Computed values

PBEsol+U run on Cd2Zn2SeTe3 [No. 160], 2 + 2 superlattice finished: hole conductivity effective mass (directional harmonic mean) = 0.182 mₑ
PET-OMat-S (machine-learned potential) run on Mg2YSiGe [Cmmm], 1 + 1 superlattice finished: volume per atom = 21 Å3/atom
GGA-PBEsol run on InAlGa2PAs3 [No. 6], 3 + 3 superlattice finished: volume per atom = 23 Å3/atom
MACE-MPA-0 (machine-learned potential) run on SrMg2CuIn [I4mm] finished: shear modulus (VRH average) = 13.67 GPa, Young's modulus (Voigt–Reuss–Hill average) = 36.20 GPa, single-crystal elastic constant C11 = 40.86 GPa, single-crystal elastic constant C12 = 28.44 GPa, single-crystal elastic constant C13 = 31.87 GPa, single-crystal elastic constant C33 = 44.34 GPa
r²SCAN run on IrCoNb2Si2 [No. 115], 1 + 1 superlattice finished: volume per atom = 16 Å3/atom
MACE-MPA-0 (machine-learned potential) run on Ni3NbTa [No. 99], 1 + 1 superlattice finished: ΔEf = -0.2 eV atom⁻¹
GGA-PBEsol run on Ag2PbSe3 [Cmc21] finished: ΔEf = -0.1 eV atom⁻¹
PET-OMat-S (machine-learned potential) run on GaMnB [No. 12] finished: bulk modulus = 139 GPa
AM05 run on YGe3 [No. 63] finished: theoretical bandgap = 0.0 eV
HSE06 run on AgTi [No. 51] finished: ΔEf = 0.0 eV atom⁻¹ [lab value: AgTi (P4/nmm): formation enthalpy -3.199 kJ/mol (powder, direct synthesis calorimetry)]
SevenNet-l3i5 (machine-learned potential) run on PtNiLa2Ge4 [No. 38], 1 + 1 superlattice finished: volume per atom = 21 Å3/atom
HSE06 run on Ru2CoNi2Al3 [R3m] finished: magnetic moment = 0.5 μB per atom
BEEF-vdW run on Ru4HgCdP2 [No. 12], 2 + 2 superlattice finished: DOS within ~0.4 eV of EF = 0.689 states/eV per atom
GGA-PBEsol run on MnSe [No. 194] (remark: not the ground state) finished: crystallographic density Dx = 6.409 g/cm^3, ⟨dNN⟩ = 2.592 Å, length of lattice vector a = 3.760 Å, unit cell dimension c = 5.667 Å, avg. distance from Mn to its 6 NNs = 2.592 Å [lab value: MnSe (Fm-3m): density 5.45 g/cm³]
LDA run on VSe2H, 2D form, two layers, parallel, Se over V finished: adhesion energy between the two layers = 0.211 J m⁻²
PET-OMat-S (machine-learned potential) run on VFeNiPt [P4/mmm], 1 + 1 superlattice finished: ΔEf = -0.3 eV atom⁻¹
LDA run on NbIr3 [P63/mmc] finished: theoretical bandgap = 0.0 eV
r²SCAN+rVV10 run on CoNi3Se2S2 [Cmm2], 1 + 1 superlattice finished: magnetic moment = 0.2 μB per atom
HSE06+BSE run on CaMgPN3 [Cm], 1 + 1 superlattice finished: Eb^exc of the direct-exciton ground state = 0.551 eV, R at 589 nm = 13.99 %, RI at 589 nm = 2.195
PET-OMAD-S (machine-learned potential) run on Y2PdAg [Fm-3m] finished: ΔEf = -0.6 eV atom⁻¹
PET-OMAD-S (machine-learned potential) run on PtGe2 [Fm-3m] finished: bulk modulus = 126 GPa
HSE06 run on cubic Laves phase Os2La finished: volume per atom = 19 Å3/atom [lab value: volume 19.29 Å³/atom (diffraction)]
r²SCAN run on ZrSe [No. 63] finished: volume per atom = 20 Å3/atom
SOGGA run on Mn2SSe2, 2D form, two layers, turned 180°, Se over Se finished: magnetic moment = 1.6 μB per atom
PET-OMAD-S (machine-learned potential) run on PtPdSe4 [No. 29], 2 + 2 superlattice finished: shear modulus (VRH average) = 18.88 GPa, Young's modulus (Voigt–Reuss–Hill average) = 53.35 GPa, VRH Poisson's ratio = 0.413, polycrystalline longitudinal sound velocity = 3.788 km/s, isotropic aggregate VS = 1.461 km/s, Debye characteristic temperature from elastic data = 183.8 K
LDA run on ZrSeS [No. 160], 4 + 4 superlattice finished: volume per atom = 23 Å3/atom
GGA-PBEsol run on Fe2Mn2NbTa [No. 44], 1 + 1 superlattice finished: volume per atom = 12 Å3/atom
GGA-PBEsol run on SrNiRuSiGe [Imm2], 3 + 3 superlattice finished: ΔEf = -0.6 eV atom⁻¹
HSE06 run on A15 PdV3 finished: ΔEf = -0.2 eV atom⁻¹
LDA run on MoNbTaZrS8 [No. 8], 1 + 1 superlattice (remark: doubtful: it includes the strain energy of another functional's geometry) finished: ΔEf = -1.4 eV atom⁻¹
LDA run on Sr3NBi [No. 194] (remark: doubtful: it includes the strain energy of another functional's geometry) finished: ΔEf = -1.0 eV atom⁻¹
PET-MAD-S 1.6 (machine-learned potential) run on InCuSeS [No. 25], 1 + 1 superlattice finished: Debye characteristic temperature from elastic data = 244.4 K